[PBEsol+SOC] F₆MgMnRb₂ (P4/mmm), biaxially strained by +1.5% in the (001) plane (remark: not the ground state): magnetic moment = 0.50 μB per atom
[PBEsol] Ag₅AsSc (P4/mmm), same cell size and shape as ScPd₅As: density of states within about 0.2 eV of the Fermi energy = 0.507 states/eV per atom
[HSE06] Al₃GaP₄S₁₂Se₄ (P1), biaxially strained by -0.5% in the (001) plane: calculated minimum direct energy gap = 3.218 eV
[optPBE-vdW] Cr₃CsK₂Te₆ (C2/m), non-spin-polarized (remark: doubtful: it includes the strain energy of another functional's geometry): energy referenced to the state obtained from a ferromagnetic (FM) initial guess = 1299 meV per Cr atom
[r2SCAN] Au₄MnTe₄ (I4̄2m): calculated energy gap = 0.00 eV
[r²SCAN+D3(BJ)] N₂O₂S₃ (C2/c): lattice constant a = 16.29 Å, b = 4.481 Å, c = 6.405 Å, crystallographic density D_x = 2.238 g/cc, mean nearest-neighbour distance = 1.510 Å, lattice angle β of the conventional cell = 97.36 ° [experimental value: a = 16.329, b = 4.518 Å (X-ray structure determination, on the paper's own axes)]
[r²SCAN+rVV10] MoS₂Se₄Sn₂ (P3m1), at a pressure of 1.5 GPa: ΔV/V = -3.990 %
[HSE06] BiBr₆CsSn (P312): ΔH_f = -1.14 eV/atom